We ran DFT (r2SCAN) on Na5Zr2F13 (space group C2/m) and found that its calculated band gap is 7.03 eV.
We ran DFT (r2SCAN) on Eu4H3Cl5 (space group P-42m) and found that its volume is 20.8 Å³/atom.
When V2SiB2 (space group P63/mmc) is calculated with DFT (r2SCAN), the bulk modulus is 205 GPa.
In the lab, WS2 (hexagonal, P63/mmc) shows a formation enthalpy of -259.4 kJ/mol (298 K). We ran DFT (PBE) on WS2 (space group P63/mmc) and found that its formation energy is -0.83 eV/atom.
When Ge(NH3)Br2 (space group P21/m) is calculated with hybrid DFT (HSE06), the calculated least direct gap is 4.27 eV.
Experiment gives PdS2 (Pbca) a volume of 18.99 Å³/atom (diffraction). When PdS2 (space group P-1) (no spin) is calculated with HSE06+D3, the volume is 18.1 Å³/atom.
We ran hybrid DFT (HSE06) on La2LuAlO6 (space group C2/m) and found that its calculated band gap is 5.38 eV.
When FePt3O6 (space group Cmmm) is calculated with r²SCAN+U, the magnetic moment is 0.00 μB/atom.
We ran hybrid DFT (HSE06) on HfI2Cl (space group Amm2) and found that its volume is 44.2 Å³/atom.
Experimentally, BiI3 (R-3) has a volume of 42.23 Å³/atom (diffraction). When BiI3 (space group P-3m1) is calculated with DFT (PBE), the volume is 44.2 Å³/atom.
Measurements on ZnGa2Te4 (I-4) find a density of 5.67 g/cm³ (defect chalcopyrite, structure assignment uncertain). We ran r²SCAN+rVV10 on defect chalcopyrite ZnGa2Te4 (space group I-4) and found that its density is 5.64 g/cm³, its energy above competing phases is -17 meV/atom and its cohesive energy is 2.98 eV/atom.
When Mn2OBr2 (space group I-4m2) is calculated with r²SCAN+U, the largest altermagnetic splitting is 0.52 eV, the mean altermagnetic splitting is 0.100 eV and the lead of the best altermagnetic order over the best other is 0.1 meV per magnetic atom.